First-principles data

Compound	Symmetry	Method	Remark	Result	experiment
CdBaO2	R-3m, no. 166	mTASK	-	calculated band-gap energy 3.2 eV	-
InN	P63/mmc, no. 194	HSE06 hybrid DFT	-	volume 13 Å³/atom	InN (P63mc): volume = 15.39 Å³/atom (diffraction)
CoMnTiHf	P4mm, no. 99	HSE06 hybrid DFT	without LO-TO splitting	ω_max(Γ) 336 cm-1	-
Ir3Pb2Al	P4/mmm	HSE06 hybrid DFT	-	N(E) within ~0.2 eV of EF 0.260 states/eV per atom	-
Y3La	P-6m2, no. 187	SevenNet-l3i5 (machine-learned potential)	-	volume 34 Å³/atom	-
ordered Rb0.5K0.5HI2	I222, no. 23	HSE06 hybrid DFT	-	calculated band-gap energy 4.7 eV	-
YAuS2	C2/m	r2SCAN meta-GGA	-	average high-frequency dielectric constant 5.592; long-wavelength index of refraction (isotropic average) 2.365	-
Cd4KSb3	P4/mmm, no. 123	LC-ωPBE	-	calculated minimum direct band gap 4.162 eV	-